compound  symmetry  theory  charge transfer energy ΔCT from the occupied bands to the 4f shell [eV]  valency of the lanthanide ion within Hubbard-I
EuScO₃  No. 148  the Hubbard-I limit (on PBEsol, with multiplets scaled to measurement)  3.2  3
EuAsO₄ (europium(III) arsenate)  No. 88  the Hubbard-I limit (on PBEsol, with multiplets scaled to measurement)  3.4  3
Sr₂EuSbO₆  No. 225  the Hubbard-I limit (on PBEsol, with multiplets scaled to measurement)  3.6  3
scheelite-type ytterbium orthophosphate  -  the Hubbard-I limit (on PBEsol, with multiplets scaled to measurement)  3.7  3
EuYTiO5  P21/m  the Hubbard-I limit (on PBEsol, with multiplets scaled to measurement)  3.41  3